DFT results

Q: What does optB88-vdW give for Heusler TiCu₂Al?
A: The formation enthalpy is -0.3 eV atom⁻¹.

Q: What does DFT-HSE06 give for CuAl3Ga2O8 (Imm2)?
A: The B0 is 202 GPa.

Task: estimate the HSE12s result for CaZn5S4Te2 (P3m1).
Answer: calculated band gap 1.0 eV

Task: estimate the WC result for Co₂B (C2/m, monoclinic) (remark: doubtful: it includes the strain energy of another functional's geometry).
Answer: formation enthalpy -0.3 eV atom⁻¹

Task: estimate the DFT (LDA) result for BAl₂As₃ (P3m1, trigonal).
Answer: formation enthalpy -0.1 eV atom⁻¹

Q: What does DFT (LDA) give for MgBeGe₂P₄ (I4̄, tetragonal)?
A: The conduction-band effective mass is 0.42 m₀.

Q: What does DFT-PBEsol give for YCu5Sb (P4/mmm) (remark: doubtful: the cell is unstable against strain in DFT)?
A: The C11 is 65.73 GPa, the C12 is 109.8 GPa, the C13 is 92.72 GPa, the C33 is 116.7 GPa and the C44 is 3.95 GPa.

Q: What does DFT-HSE06 give for Zn₅S₃SeTe (R3m, rhombohedral)?
A: The calculated min. direct gap is 1.231 eV.

Q: What does r2SCAN+D4 give for SrO2 (Cmcm) (-2% uniaxial strain along [100]) (remark: without LO-TO splitting)?
A: The maximum zone-center phonon frequency (no LO-TO splitting) is 885 1/cm.
When unstrained SrO2 (I4/mmm) is measured, the highest zone-centre phonon is 865 cm⁻¹ (powder, Raman).

Task: estimate the DFT-r2SCAN result for Rb4SnP2 (R-3m) (remark: without LO-TO splitting).
Answer: maximum zone-center phonon frequency (no LO-TO splitting) 303 1/cm

Q: What does DFT-HSE06 give for La2Ni4ZnGe3 (P-4m2) (on the lattice of La2Rh4ZnGe3)?
A: The density of states within about 0.2 eV of the Fermi energy is 0.459 states/eV per atom.

Q: What does DFT-PBEsol give for D019 Mn₃Ge (-2.4% biaxial strain in the (11-20) plane) (remark: without LO-TO splitting)?
A: The maximum zone-center phonon frequency (no LO-TO splitting) is 330 1/cm.

Q: What does DFT-HSE06 give for HfNbC (R3m, rhombohedral)?
A: The formation enthalpy is -0.6 eV atom⁻¹.

Task: estimate the DFT-HSE06 result for Cd₆SeTe₅ (Pmm2, orthorhombic).
Answer: calculated min. direct gap 1.365 eV

Q: What does PET-OMat-S (machine-learned potential) give for InGaN2 (P-4m2) (+2% biaxial strain in the (100) plane, other dimensions held)?
A: The energy relative to the unstrained structure is 11.39 meV per atom and the mean in-plane stress σ∥ (positive = tensile) is 6.317 GPa.

Q: What does DFT-PBEsol give for ZnIn₄N₄S (R3m, rhombohedral) (+2% biaxial strain in the (0001) plane) (remark: without LO-TO splitting)?
A: The maximum zone-center phonon frequency (no LO-TO splitting) is 570 1/cm.